Simulation summary

Na$_{2}$CO$_{3}$ [C2/c, no. 15] by DFT-r2SCAN -> optical permittivity ε$_{opt}$ 2.27, lowest optic-mode frequency ω$_{opt}$,min -49 1/cm, highest Γ-point phonon frequency including LO–TO splitting 1566 1/cm
NaPa$_{3}$O$_{8}$ [I4/mmm, no. 139] by DFT-r2SCAN -> optical permittivity ε$_{opt}$ 5.37
SbSeI [P3m1, no. 156] by DFT-r2SCAN -> optical permittivity ε$_{opt}$ 10.12, frequency of the lowest-lying optic mode at the zone centre 64 1/cm, highest Γ-point phonon frequency including LO–TO splitting 199 1/cm, mean wavenumber of the polar vibrational modes 69 1/cm
Bi$_{4}$Re$_{2}$O$_{13}$ [P2$_{1}$, no. 4] by DFT-r2SCAN -> optical permittivity ε$_{opt}$ 4.14, frequency of the lowest-lying optic mode at the zone centre 28 1/cm, highest Γ-point phonon frequency including LO–TO splitting 992 1/cm
TlTaI$_{2}$Cl$_{6}$ [P$\bar{1}$, no. 2] by DFT-r2SCAN -> optical permittivity ε$_{opt}$ 4.35
Li$_{2}$ZnI$_{4}$ [Pmn2$_{1}$, no. 31] by DFT-r2SCAN -> optical permittivity ε$_{opt}$ 3.52
cubic CsLiMoO$_{4}$ by DFT-r2SCAN -> optical permittivity ε$_{opt}$ 2.46, frequency of the lowest-lying optic mode at the zone centre -72 1/cm, highest Γ-point phonon frequency including LO–TO splitting 962 1/cm; vs lab value: electronic permittivity = 2.468 (cubic, point group -43m, single crystal, prism coupling with Sellmeier fit)
Sr2ScO2(AsO4) [Cmc21] by DFT-r2SCAN -> optical permittivity ε$_{opt}$ 3.19, frequency of the lowest-lying optic mode at the zone centre 64 1/cm, highest Γ-point phonon frequency including LO–TO splitting 888 1/cm, mean wavenumber of the polar vibrational modes 183 1/cm
Li4ScTeBr5 [C2/m] by DFT-r2SCAN -> optical permittivity ε$_{opt}$ 4.18, lowest optic-mode frequency ω$_{opt}$,min -70 1/cm, highest Γ-point phonon frequency including LO–TO splitting 346 1/cm, maximum principal refractive index n$_{max}$ 2.26, maximum principal value of the scandium Born effective charge tensor 6.22 e
BaTiO$_{3}$ [C222$_{1}$, no. 20] by DFT-r2SCAN -> optical permittivity ε$_{opt}$ 4.86, frequency of the lowest-lying optic mode at the zone centre 33 1/cm, highest Γ-point phonon frequency including LO–TO splitting 782 1/cm, mean wavenumber of the polar vibrational modes 60 1/cm; vs lab value: BaTiO3 (P4mm): electronic permittivity = 5.76 (square of refractive index)
BaC4O4 [I41/a] by DFT-r2SCAN -> optical permittivity ε$_{opt}$ 3.20, frequency of the lowest-lying optic mode at the zone centre 78 1/cm, highest Γ-point phonon frequency including LO–TO splitting 1814 1/cm
BeTe [F-43m] by DFT-r2SCAN -> optical permittivity ε$_{opt}$ 6.90; vs lab value: electronic permittivity = 6.9